EAM (force field) gives D0a TaNi$_{3}$ ((001) in-plane biaxial strain of -1%) an atomic volume of 11.8 Å^3/atom. When unstrained TaNi3 (Pmmn) is measured, the volume is 12.22 Å³/atom (diffraction).
r2SCAN+D3(BJ) predicts that CO2 (Pa-3) (at 1 GPa) has an atomic volume of 12.7 Å^3/atom. Experiment gives CO2 (Pa-3) at ambient pressure a volume of 14.82 Å³/atom (150 K, diffraction).
DFT (LDA) predicts that Bi2 Cs1 Mg4 Sb1 (P4/mmm) has an atomic volume of 30.7 Å^3/atom.
DFT (PBEsol) predicts that Ge1 Mg2 Rh4 Zr1 (P4/mmm) has an atomic volume of 14.8 Å^3/atom.